{"compound": "MgRuGe", "space_group": "P4/nmm", "method": "r²SCAN", "interband contribution to ε_2 at 0.5 eV": 9.7, "interband contribution to ε_2 at 0.75 eV": 11, "interband contribution to ε_2 at 1 eV": 14, "interband contribution to ε_2 at 1.25 eV": 18, "interband contribution to ε_2 at 1.5 eV": 31, "interband contribution to ε_2 at 2 eV": 22}
{"compound": "C14H8Cu2N14", "space_group": "P2_1/c, #14", "method": "r2SCAN+rVV10", "E_above_hull [meV atom⁻¹]": 336, "atomization energy per atom [eV per atom]": 5.11, "volumetric mass density [g/cm^3]": 1.77}
{"compound": "Mg3Ru2PdSn3", "space_group": "P-62m, #189", "method": "r²SCAN", "per-atom electron population of the occupied Ru(4d) states": 7.8, "normalized first moment of the occupied Ru 4d projected density of states about E_F [eV]": -1.89, "per-atom electron population of the occupied Pd(4d) states": 9.6, "normalized first moment of the occupied Pd 4d projected density of states about E_F [eV]": -3.61, "per-atom electron population of the occupied Sn(5s) states": 1.5, "normalized first moment of the occupied Sn 5s projected density of states about E_F [eV]": -7.89}
{"compound": "Rb4AuBrCl2", "space_group": "I4/mmm", "method": "r2SCAN + SOC", "SOC-induced valence-band spin splitting [meV]": 0.00, "valence-band spin-splitting strength α_v [eV Å]": 0.00, "conduction-band spin splitting [meV]": 0.00, "coefficient α of the linear-in-k spin splitting in the conduction band [eV Å]": 0.00}
{"compound": "Pd13In5", "space_group": "C2/m", "method": "r²SCAN", "density of states at the Fermi energy [per eV per atom]": 0.26}
{"compound": "Ag6CuF8", "space_group": "C2/m, #12", "method": "HSE", "max abs(m) in Cu atomic spheres [Bohr magnetons]": 0.81}
{"compound": "Zn4Ta2O9", "space_group": "P-1, #2", "method": "r²SCAN", "compression modulus [GPa]": 137}
{"compound": "Cu3Nb2O8", "space_group": "P-1, #2", "method": "r2SCAN+U", "Neel temperature [K]": 9.1, "mean-field ordering temperature [K]": 21, "Curie–Weiss temperature [K]": 13, "experiment": "Néel temperature = 26.5 K (from the magnetic susceptibility, on a single crystal)"}
{"compound": "Sc5Mg2Co2", "space_group": "Cmce, #64", "method": "r²SCAN", "net magnetization [Bohr magnetons per atom]": 0.00}
{"compound": "Rb2NaAsO4", "space_group": "P2_1/m, #11", "method": "r2SCAN + SOC", "SOC-induced valence-band spin splitting [meV]": 0.00, "valence-band spin-splitting strength α_v [eV Å]": 0.00, "conduction-band spin splitting [meV]": 0.00, "coefficient α of the linear-in-k spin splitting in the conduction band [eV Å]": 0.00}
{"compound": "Y3Ga5SnO14", "space_group": "P321, #150", "method": "r²SCAN", "per-atom electron population of the occupied Y(4d) states": 1.1, "VBM-referenced center of mass of the occupied Y 4d partial DOS [eV]": -2.22, "per-atom electron population of the occupied Ga(4s) states": 0.5, "VBM-referenced center of mass of the occupied Ga 4s partial DOS [eV]": -5.07, "per-atom electron population of the occupied Ga(4p) states": 0.8, "VBM-referenced center of mass of the occupied Ga 4p partial DOS [eV]": -2.99}
{"compound": "Hf4CuZn", "space_group": "P4/mmm, #123", "method": "r²SCAN", "ΔE_f [eV per atom]": -0.18}
{"compound": "Rb2MnI5", "space_group": "I4mm, #107", "method": "r2SCAN+U+rVV10 shifted to the HSE06 gap", "refractive index at 589 nm (E ⊥ c)": 1.21, "refractive index for 589 nm light polarised parallel to the c-axis": 1.73}
{"compound": "Cs3Pa2Se5F2", "space_group": "I4/mmm, #139", "method": "r2SCAN+rVV10", "per-atom electron population of the occupied Cs(5p) states": 6.0, "normalized first moment of the occupied Cs 5p projected density of states about E_F [eV]": -9.30, "per-atom electron population of the occupied Pa(6d) states": 2.0, "normalized first moment of the occupied Pa 6d projected density of states about E_F [eV]": -3.73, "per-atom electron population of the occupied Pa(5f) states": 1.7, "normalized first moment of the occupied Pa 5f projected density of states about E_F [eV]": -1.83}
{"compound": "Y4CuAg2Al", "space_group": "R-3m, #166", "method": "r²SCAN", "shear modulus G [GPa]": 27.8, "Young's modulus [GPa]": 73.9, "Poisson's ratio (μ)": 0.33, "volumetric mass density [g/cm^3]": 5.94, "hydrostatic bulk modulus [GPa]": 71.0, "elastic anisotropy index Aᵁ": 0.62}
{"compound": "Cs2PuBr4F2", "space_group": "C2/m", "method": "r2SCAN+rVV10", "ΔE_f [eV per atom]": -2.45}